Simulation summary

- Ni15Ti4O24 [P-3m1, #164]: Boltzmann equation in r2SCAN+U (remark: without scattering by spins) κ_lat anisotropy ratio (max/min) at 300 K from BTE calculations using r2SCAN with a Hubbard U correction 1.07, lattice thermal conductivity along the least conductive direction at 300 K (BTE, r2SCAN+U) 14.75 W m⁻¹ K⁻¹, average lattice thermal conductivity at 300 K from the Boltzmann transport equation with r2SCAN+U 15.45 W m⁻¹ K⁻¹, average lattice thermal conductivity at 300 K for a grain size of 20 nm (r2SCAN+U) 4.09 W m⁻¹ K⁻¹
- ordered Hf0.5Zr0.5TiSb [I4mm, #107], (112) surface plane: r²SCAN γ_surf 1.30 J/m2
- Cu6Sn5 [C2/c]: r²SCAN r²SCAN fraction of the positive part of CTE(300 K) compensated by modes with γ_i < 0 0.00 %, mean linear thermal expansion coefficient at 300 K within the full quasi-harmonic approximation (r2SCAN) 20.0 ppm/K, absolute deviation from 8 × 10⁻⁶/K of the average CLTE between 300 and 1000 K, calculated with r²SCAN 10.27 ppm/K; vs measured: linear thermal expansion coefficient = 16.3 10⁻⁶/K (polycrystal, 293 K, push-rod dilatometry from -50 to 200 C)
- Ho3Cu4Sn4 [Immm, #71]: r²SCAN (remark: 4f moments left out) magnetic moment per atom 0.00 Bohr magnetons per atom